| Crystal | Symmetry | Case | Method | Remark | Result | experimental value |
|---|---|---|---|---|---|---|
| Y2MgNSe2F | P21/m | - | r2SCAN+rVV10 | - | shear elastic modulus 45 GPa; E 111 GPa | - |
| dinickel germanide (Ni2Ge) | P21/m | - | PBEsol | - | ρ_calc 8.94 g cm⁻³; decomposition energy (negative if stable) 31 meV per atom; Fermi-level density of states 0.44 per eV per atom | - |
| CaVSiO4 | Pnma | - | r²SCAN | - | ρ_calc 3.50 g cm⁻³; decomposition energy (negative if stable) 30 meV per atom; cohesive energy 6.23 eV/atom | - |
| pyrite-type SnO2 | Pa-3 | - | HSE06 | - | computed bandgap energy 2.57 eV | SnO2 (tetragonal, P42/mnm): band gap 3.54 eV (300 K) |
| RbPb2BiSe4 | R-3m | - | r2SCAN+rVV10 | - | ρ_calc 6.94 g cm⁻³; decomposition energy (negative if stable) 7 meV per atom; cohesive energy 3.33 eV/atom | - |
| natroxalate (sodium ethanedioate) | - | - | r2SCAN+rVV10 | - | shear elastic modulus 20 GPa; E 53 GPa | - |
| Mn3Ni9Cd8In | Pm | - | r²SCAN | - | bulk modulus K 45 GPa | - |
| Nd7Ni6In2Sn | Amm2 | - | r²SCAN | - | ρ_calc 7.75 g cm⁻³; decomposition energy (negative if stable) 35 meV per atom; Fermi-level density of states 0.61 per eV per atom | - |
| CuMo2N3 | P-6m2 | - | r²SCAN | - | ρ_calc 7.72 g cm⁻³; decomposition energy (negative if stable) 20 meV per atom; cohesive energy 5.34 eV/atom; Fermi-level density of states 0.37 per eV per atom | - |
| silver orthoarsenate (Ag3AsO4) | I-42m | - | HSE06 | - | computed bandgap energy 1.30 eV | Ag3AsO4 (P-43n): band gap 1.6 eV (powder) |
| Ni4Al3Ge | R3 | - | r²SCAN | - | volume per atom 12.1 Å3/atom | - |
| Ni8Cu3Ga4Sn2Ge2 | P1 | - | r²SCAN | - | bulk modulus K 146 GPa | - |
| HgInAlSiAs4 | I-4 | - | HSE06 | - | computed minimum direct band gap 1.08 eV; computed Eg^SOC 1.01 eV; ρ_calc 5.63 g cm⁻³; decomposition energy (negative if stable) 12 meV per atom | - |
| YHfTe4 | P2/m | - | r2SCAN+rVV10 | - | ρ_calc 6.61 g cm⁻³; cohesive energy 4.61 eV/atom; Fermi-level density of states 0.398 per eV per atom | - |
| Li6Mg5Sb4O16F4 | I-4 | - | r²SCAN | - | computed minimum direct band gap 2.10 eV | - |
| Ta4PtZn2 | I4/mmm | (110) slab | r²SCAN | - | γ_surf 2.09 J/m² | - |
| Hf2N2Po | P21/c | - | r²SCAN | - | formation energy -1.49 eV/atom | - |
| Cu9O8(O2) | P21/c | - | r2SCAN+U+rVV10 | - | volume per atom 10.2 Å3/atom | - |
| Be2SnGeP4 | I-4 | - | r²SCAN | - | ρ_calc 3.70 g cm⁻³; decomposition energy (negative if stable) 14 meV per atom; cohesive energy 3.84 eV/atom | - |
| Nd6Mg3GeSe14 | P3 | (0001) slab | r²SCAN | may be polar | γ_surf 0.59 J/m² | - |
| Cu3BS3 | Pnma | (110) slab | r2SCAN+rVV10 | - | γ_surf 0.57 J/m² | - |
| Cd23PtSe24 | C2/m | non-spin-polarized | HSE06 | - | formation energy -0.59 eV/atom | - |
| Fe7Rh2Ga | P4/mmm | - | PBEsol | - | shear elastic modulus 90 GPa; E 234 GPa | - |
| Cs2CoO2 | I4/mmm | - | r2SCAN+rVV10 | the magnetic order is undecided | max. atomic moment 2.20 Bohr magnetons; saturation magnetisation μ_0M_s 0.00 T; ferromagnetic stabilization energy relative to the lowest competing magnetic order 0.0 meV per magnetic atom | - |